DFT results

Calculations on L12 TiPt3 (Pm-3m) with LDA yield a V/N of 15 Å3/atom. In experiments on it, the volume is 14.80 Å³/atom (diffraction).

With revPBE+D3(BJ), we obtain for rhombohedral Bi2Se3 (R-3m) a V/N of 27 Å3/atom. When it is measured, the volume is 28.38 Å³/atom (diffraction).